First-principles data

According to r2SCAN+D3(BJ)-ATM, CaAl2Si2O8 (CAS2) in P-3, no. 147 has a V/N of 12.7 Å3/atom. As measured, CaAl2Si2O8 (P-1) has a volume of 12.85 Å³/atom (diffraction).
At the DFT-PBEsol level, MnCu2Ga in Fm-3m (remark: without LO-TO splitting) shows a highest Γ-point phonon frequency of 234 1/cm.
At the optPBE-vdW level, ordered TiSi0.5Sn0.5 in I-4m2, no. 119 (remark: without LO-TO splitting) shows a highest Γ-point phonon frequency of 286 1/cm.
According to DFT (r2SCAN), YZrF6 (yttrium zirconium fluoride) in Fm-3m, no. 225 (+0.5% uniaxial strain along [110]) has a lattice constant a of 8.569 Å, a crystallographic density Dx of 3.105 g/cc, a ⟨dNN⟩ of 2.109 Å, a d_min(Zr–first shell) of 2.098 Å, a distance from zirconium to the furthest atom in its first coordination sphere of 2.098 Å and a strain averaged over the two transverse directions of -0.264 %.
According to DFT (r2SCAN), Cu3Au-type Ni3Pt has a lattice constant a of 3.623 Å, a crystallographic density Dx of 12.96 g/cc and a ⟨dNN⟩ of 2.562 Å. In experiments on it, a = 3.67 Å (cP4).
At the PBE0@PBE level, BGaNP in P3m1, no. 156 (-3.6% biaxial strain in the (0001) plane) shows a computed lowest direct band-gap energy E_dir of 2.023 eV.
According to DFT-PBEsol, LiFeO3 (lithium iron oxide) in R-3, no. 148 has a net spin moment of 0.00 μ_B/atom.
At the hybrid DFT (HSE06) level, intermetallic RhCu2Al3 in Cmmm, no. 65 shows a DOS near EF (about ±0.2 eV) of 0.183 states/eV per atom.